Computed values

## rock-salt AgBr in Fm-3m, cubic
DFT-PBEsol results
atomic volume: 23 Å³ per atom
experiment: volume = 24.07 Å³/atom (diffraction)

## ZrO2 in P42/nmc, at 5 GPa
DFT (LDA) results
atomic volume: 11 Å³ per atom
experiment: ZrO2 (P42/nmc) at ambient pressure: volume = 11.16 Å³/atom (diffraction)

## vacancy-ordered double perovskite Cs2SnCl6 in Fm-3m, cubic, biaxially strained by +1% in the (001) plane
SevenNet-0 (machine-learned potential) results
atomic volume: 35 Å³ per atom
experiment: unstrained Cs2SnCl6 (Fm-3m): volume = 30.77 Å³/atom (diffraction)

## RbO3Br in R3m, -0.5% biaxial strain in the (0001) plane
BLYP results
remark: doubtful: it relaxed to a cell whose proportions differ from the given one's by over 8%
atomic volume: 21 Å³ per atom

## B2 WMo
DFT (r2SCAN) results
atomic volume: 16 Å³ per atom

## TiNbAl2 in I-4m2
DFT-PBE results
atomic volume: 17 Å³ per atom

## Ag-Cd compound AgCd in Pm-3m, cubic, [111] axis strained uniaxially by +2.4%
DFT (r2SCAN) results
atomic volume: 19 Å³ per atom
experiment: unstrained AgCd (Pm-3m): volume = 18.46 Å³/atom (diffraction)

## InAlP2 (indium aluminum phosphide) in P3m1, trigonal
DFT-PBEsol results
atomic volume: 23 Å³ per atom

## bcc Ta, biaxially strained by -0.75% in the (001) plane
DFT-PBEsol results
atomic volume: 18 Å³ per atom
experiment: unstrained Ta (Im-3m): volume = 18.06 Å³/atom (diffraction)

## Ta-Mo compound TaMo2 in I4/mmm, tetragonal
DFT (r2SCAN) results
atomic volume: 16 Å³ per atom

## TiSi (titanium silicide) in Fm-3m, cubic
SevenNet-0 (machine-learned potential) results
atomic volume: 17 Å³ per atom

## rutile MgF2
DFT (LDA) results
atomic volume: 10 Å³ per atom
experiment: volume = 10.88 Å³/atom (diffraction)